Computed values

At the PBE+U level, orthorhombic CsF10Fe3 (space group Pma2, #28) shows a V/N of 14.0 A^3/atom.
At the MACE-MPA-0 (machine-learned potential) level, tetragonal niobium phosphide (NbP) (space group I41md, #109) (ε_biax = -2% in the (001) plane) shows a strain energy Es of 16.59 meV atom⁻¹ and a half-trace of the in-plane stress tensor (compression negative) of -8.832 GPa.
At the PET-OMAD-S (machine-learned potential) level, rhombohedral In5PSb4 (space group R3m, #160) shows a V/N of 32.6 A^3/atom.
At the DFT-PBE level, trigonal Ge4Si3Sn (space group P3m1, #156) (under biaxial strain of +3.6% in the (0001) plane, other dimensions fixed) shows an average nearest-neighbor distance of 2.505 angstrom, a shortest bond length from Sn to its first coordination sphere of 2.635 angstrom and a distance from tin to the furthest atom in its first coordination sphere of 2.710 angstrom.
At the PBE+D3 level, monoclinic CGe3Pb2Si2 (space group Pm, #6) shows an E_f of 0.42 eV/atom.
In the lab, TaSe2 (P63/mmc) shows a volume of 21.58 Å³/atom (diffraction). At the r2SCAN+rVV10 level, TaSe2 (space group P63/mmc) shows a V/N of 22.4 A^3/atom.
At the LAK level, tetragonal Au2Hf (space group I4/mmm, #139) shows a DOS within ~0.2 eV of EF of 0.455 states/eV per atom and a mean carrier speed at the Fermi energy of 3.346 10⁵ m/s.
At the GFN1-xTB (tight binding) level, hexagonal MoS8W3 (space group P-6m2, #187) (ε_biax = +3% in the (0001) plane) shows a strain energy Es of 20.52 meV atom⁻¹ and a half-trace of the in-plane stress tensor (compression negative) of 6.114 GPa.
At the DFT-PBEsol level, rhombohedral FeO3Sb (space group R3c, #161) (+2.25% shear, axes [11-20] and [0001]) shows a net magnetization of 0.00 Bohr magnetons per atom.
According to DFT-PBE, Pt2PdNiGe4 (space group Pm) (at 6 GPa) has a distance from germanium to the furthest atom in its first coordination sphere of 2.876 angstrom and a change in cell volume of -3.915 %.
Measurements on Mn2SeTe (alloy, P63mc) find a band gap of 2.7 eV (film, UV-visible optical transmission). According to DFT (LDA), rhombohedral Mn2SeTe (space group R3m, #160) (ferromagnetic) has a theoretical VBM–CBM gap of 0.00 eV.
According to PBE0@PBE, HfSi2O6 (space group C222) has a theoretical VBM–CBM gap of 7.37 eV.